First-principles data

| Compound | Symmetry | Theory | Remark | Result | experimental value |
|---|---|---|---|---|---|
| Mn2O3 | Immm | r2SCAN+U | the magnetic order is undecided | largest local moment 3.53 Bohr magnetons; magnetisation μ0M 0.00 T; magnitude of the spin polarisation P at the Fermi energy 0.0 %; energy of the lowest non-ferromagnetic order relative to the ferromagnetic state -1 meV per magnetic atom | Mn2O3 (Pbca): ordered moment = 3.3 μB (for Mn, 2 K, neutron powder diffraction) |
| uranium platinum germanide (UPt2Ge2) | P4/nmm, tetragonal | GGA-PBEsol | - | largest local moment 2.16 Bohr magnetons; magnetisation μ0M 0.00 T; magnitude of the spin polarisation P at the Fermi energy 0.0 %; energy of the lowest non-ferromagnetic order relative to the ferromagnetic state -18 meV per magnetic atom | - |
| lanthanum lead iodide (La10Pb5I2) | Cm, monoclinic | r²SCAN | - | largest local moment 0.47 Bohr magnetons; magnetisation μ0M 0.11 T; magnitude of the spin polarisation P at the Fermi energy 17 %; energy of the lowest non-ferromagnetic order relative to the ferromagnetic state 37 meV per magnetic atom | - |
| barium vanadium fluoride (BaV2F6) | P63/mmc, hexagonal | r2SCAN+U | - | largest local moment 2.19 Bohr magnetons; magnetisation μ0M 0.00 T; energy of the lowest non-ferromagnetic order relative to the ferromagnetic state -67.8 meV per magnetic atom | - |
| rubidium potassium cobalt fluoride (Rb2KCoF6) | P-1, triclinic | r2SCAN+U | the magnetic order is undecided | largest local moment 3.15 Bohr magnetons; magnetisation μ0M 0.00 T; energy of the lowest non-ferromagnetic order relative to the ferromagnetic state 0.0 meV per magnetic atom | - |
| lithium chromium titanium oxide (Li2CrTiO4) | Imma, orthorhombic | r2SCAN+rVV10 | - | largest local moment 2.26 Bohr magnetons; magnetisation μ0M 0.33 T; magnitude of the spin polarisation P at the Fermi energy 100 %; energy of the lowest non-ferromagnetic order relative to the ferromagnetic state 31 meV per magnetic atom | - |
| MoNi4Pd4 intermetallic | I4/mmm, tetragonal | GGA-PBE | - | largest local moment 0.20 Bohr magnetons; magnetisation μ0M 0.07 T; magnitude of the spin polarisation P at the Fermi energy 37 %; energy of the lowest non-ferromagnetic order relative to the ferromagnetic state 0.9 meV per magnetic atom | - |
| CrF2 | C2/m | r2SCAN+U | - | largest local moment 2.90 Bohr magnetons; magnetisation μ0M 0.00 T; energy of the lowest non-ferromagnetic order relative to the ferromagnetic state -89.7 meV per magnetic atom | CrF2 (P21/c): ordered moment = 3.96 μB (for Cr, 4.2 K) |